DFT results

r²SCAN+rVV10 run on (0001)-oriented Cr2SiO8 surface (No. 147), spin polarization neglected finished: specific surface energy = 0.16 J/m^2
r²SCAN run on GaNi3Mn (No. 12) finished: calculated band gap = 0.00 eV
r²SCAN run on TaZn2N3 (No. 36) finished: high-frequency dielectric constant ε∞ (r2SCAN) = 6.37
the study of doping limits (r²SCAN+rVV10, against HSE06's band edges) run on silicon monoselenide (No. 36) finished: n-type doping limit (E_CBM − EF) = -0.306 eV, p-type doping limit relative to the valence band maximum = -1.34 eV
r²SCAN run on CaGa4O7 (C2/c) finished: lightest principal electron mass = 0.37 m0, largest principal value of the conduction-band effective mass tensor = 0.39 m0, splitting between the lowest and next conduction bands at the conduction band minimum = 2.95 eV, minimum energy separation to the next conduction band for states near the CBM = 2.73 eV, absolute CBM offset between spin channels = 0.00 eV, minimum eigenvalue of the hole effective-mass tensor = 1.00 m0
r²SCAN+U run on Co8SbO16P3F4 (No. 1) finished: mean atomic volume = 11.6 Å3/atom
r²SCAN run on MgSrGe (No. 62) finished: total magnetic moment per atom = 0.00 μB per atom
r²SCAN+rVV10 run on Pb2Cs2Se3 (No. 199) finished: formation energy = -0.90 eV atom⁻¹
r²SCAN run on iron mononitride (No. 216) finished: mean atomic volume = 10.9 Å3/atom [lab value: volume 9.99 Å³/atom (diffraction)]
the study of a defect (r²SCAN, along one configuration coordinate) run on X2 phase yttrium monosilicate, antimony-on-silicon substitution finished: full width at half-maximum (FWHM) of the defect-related PL band at 300 K = 0.73 eV, defect electron-phonon coupling strength (Huang-Rhys S) = 27.2
r²SCAN run on calcium metatantalate (No. 62) finished: calculated min. direct gap = 4.09 eV
r²SCAN run on (151)-oriented Sn5La2 surface (No. 65) finished: specific surface energy = 0.68 J/m^2